Computed values

We ran HSE06 hybrid DFT on orthorhombic ordered CaZr0.5Ti0.5O3 (Pmm2) and found that its computed band gap is 4.62 eV.

When rhombohedral indium gallium zinc oxide (R3m) ([0001] axis strained uniaxially by -1.2%) is calculated with DFT (PBEsol), the mean transverse strain is 0.404 %.

We ran DFT (PBEsol) on tetragonal GdAgOSe (I41md) and found that its lattice constant a is 5.330 Å, its lattice constant c is 10.69 Å, its density is 7.877 g/cm³ and its mean distance to the nearest neighbour is 2.346 Å.

We ran WC on an ultrathin sheet of HfSeTe and found that its work function is 4.81 eV.

When monoclinic ordered Si0.5Ge2.5Sb4 (Pm) is calculated with DFT-LDA, the volume is 31.9 Å³/atom.

We ran DFT (PBE) on orthorhombic LuCoSi3 (Cmmm) and found that its lattice constant a is 3.885 Å, its lattice constant b is 21.00 Å and its lattice constant c is 3.892 Å.

We ran MACE-MPA-0 (machine-learned potential) on tetragonal Nb3Fe3Ga2C2 (P-4m2) and found that its lowest optical phonon at the zone centre (negative if imaginary) is 78.88 cm⁻¹.

When an ultrathin sheet of boron nitride (uniaxially strained by +1.2% along a shortest lattice vector) is calculated with DFT (PBEsol) (remark: doubtful: it includes the strain energy of another functional's geometry), the energy relative to the unstrained cell is 5.023 meV/atom.

We ran GW (G0W0 from PBE) on In3GaS6 (R3) and found that its computed band gap is 0.96 eV.

We ran DFT (PBE) on Mo6C5 (C2/m) and found that its lattice constant a is 5.364 Å, its lattice constant b is 9.348 Å, its lattice constant c is 5.319 Å, its density is 8.407 g/cm³, its mean distance to the nearest neighbour is 2.078 Å and its β of the conventional cell is 109.7 °.

When cubic lithium rhenate(VII) (Fd-3m) is calculated with DFT (PBE), the volume is 14.3 Å³/atom. Experiment gives LiReO4 (P-1) a volume of 14.47 Å³/atom (diffraction).

When trigonal InAl5N3P3 (P3m1) is calculated with PET-OMAD-S (machine-learned potential), the elastic constant C44 is 38.92 GPa.

We ran MACE-MPA-0 (machine-learned potential) on tetragonal NaTmO2 (I41/amd) (+1.5% isotropic strain within the (001) plane) and found that its energy relative to the unstrained cell is 4.188 meV/atom and its mean in-plane stress, positive in tension is 3.297 GPa.

We ran HSE06@PBE on gamma-TaNO and found that its computed smallest direct gap is 3.749 eV. When TaNO (C2/m) is measured, the smallest direct gap is 2.59 eV (powder, optical).

We ran DFT (PBEsol) on cubic Os2FeSn (Fm-3m) and found that its bulk modulus is 247 GPa.

We ran DFT (PBEsol) on rhombohedral LiNb2AgO6 (R32) ([0001] axis strained uniaxially by +2%) and found that its lattice constant a is 5.299 Å, its lattice constant c is 14.06 Å, its density is 5.777 g/cm³, its mean distance to the nearest neighbour is 2.023 Å, its shortest distance from Nb to its first shell of neighbours is 1.984 Å and its longest distance from Nb to its first shell of neighbours is 2.000 Å.

We ran MACE-MPA-0 (machine-learned potential) on trigonal Ge5Si (P3m1) (+1.5% isotropic strain within the (11-20) plane) (remark: without LO-TO splitting) and found that its top optical phonon is 332 cm-1.

When rhombohedral GaAlO3 (R32) (ordered, space group R32, 29% unlike pairs) is calculated with DFT (PBEsol), the energy relative to the R32 order with 71% unlike pairs is -2.784 meV/atom.

We ran DFT (PBEsol) on tetragonal BHfN2Cl (I-4m2) and found that its density is 6.344 g/cm³, its mean distance to the nearest neighbour is 1.782 Å, its lattice constant a is 3.887 Å, its lattice constant c is 8.757 Å and its mean distance from the Hf site to its 4 nearest neighbours is 2.118 Å.

We ran DFT (PBEsol) on orthorhombic ordered SrZr0.5Ti0.5O3 (Pmm2) and found that its density is 5.204 g/cm³, its mean distance to the nearest neighbour is 2.079 Å, its lattice constant a is 4.010 Å and its lattice constant b is 7.954 Å.

When CsLaSn2O6 (I-42m) is calculated with DFT (PBE) (remark: doubtful), the hole mass (harmonic mean over directions) is 2.546 m_e.

When 21R-carborundum (R3m) (+1.6% isotropic strain within the (0001) plane) is calculated with PET-OMat-S (machine-learned potential), the volume is 10.8 Å³/atom. As measured, unstrained SiC (P3m1) has a volume of 10.34 Å³/atom (diffraction).

When cubic KAgSnF6 (F-43m) is calculated with PBE0@PBE, the computed smallest direct gap is 4.516 eV.

When monoclinic Tl2N2O3S3 (Pm) is calculated with RPBE, the computed band gap is 0.51 eV.